Simulation summary

Q: What does GGA-PBEsol give for CdInAlO4 (R3m) (-1.6% biaxial strain in the (11-20) plane)?
A: The V/N is 12.1 Å³/atom.

Task: estimate the GGA-PBE result for triclinic Ge₂Sb₂Te₅ (P1, No. 1) (P1 order with 50% unlike pairs).
Answer: V/N 32.0 Å³/atom

Q: What does GGA-PBEsol give for tetragonal HfTa₂C₃ (I4/mmm, No. 139)?
A: The V/N is 11.3 Å³/atom.

As measured, FeF2 (P42/mnm) has a volume of 12.17 Å³/atom (diffraction).
Q: What does PET-OMat-S (machine-learned potential) give for rutile FeF₂ (P4₂/mnm, No. 136)?
A: The V/N is 12.8 Å³/atom.